Calculated properties

orthorhombic Ti4Al3Si5 (Amm2) / r²SCAN / density 3.89 g/cm³ / energy above competing phases 41 meV/atom / cohesive energy 4.92 eV/atom / states at Fermi level 0.49 per eV per atom
orthorhombic GaAsO4 (Pnma) / r2SCAN+rVV10 / volume 11 Å³/atom [expt.: GaAsO4 (P3121): volume = 13.63 Å³/atom (293 K, diffraction)]
Be3B2N4 (P63mc), neutral B vacancy, B-rich / r²SCAN / formation energy 6.1 eV
orthorhombic W2OsRh3 (Pmn2_1) / r²SCAN / bulk modulus 328 GPa
orthorhombic Pd2CuB(111) surface (Cmcm) / r²SCAN / surface energy 1.5 J/m2
tetragonal PtCuAl4 (P4/mmm) / r²SCAN / volume 16 Å³/atom
monoclinic Li6HgSi3Te2S8 (C2) / derived from HSE06, and from the study of doping limits (r2SCAN, against HSE06's band edges) / span between the two doping limits 0.10 eV
orthorhombic AlSbSe4 (I222) / HSE / calculated band gap 2.0 eV
monoclinic HgZn2Si3As6 (C2) / r²SCAN / formation energy -0.2 eV/atom
tetragonal CsK2Ag2H4I4F5(100) surface (P-42m) / r²SCAN / surface energy 0.2 J/m2
tetragonal ordered Hf0.5Zr0.5O2 (P-4m2) / HSE / calculated least direct gap 6.05 eV / density 8.31 g/cm³ / energy above competing phases 42 meV/atom
triclinic Cu3Nb2O8 (P-1) / r2SCAN+U / magnetic moment 0.0 μB/atom
cubic Ni21B6Sb2 (Fm-3m) / r²SCAN / formation energy -0.2 eV/atom
K2Li2BaNiAs2S2 (Pmma) / r²SCAN / magnetic moment 0.0 μB/atom
tetragonal LiRuAl2 (P4/mmm) / GGA-PBEsol / bulk modulus 104 GPa
Mg6TiO8 (C2) / HSE / volume 10 Å³/atom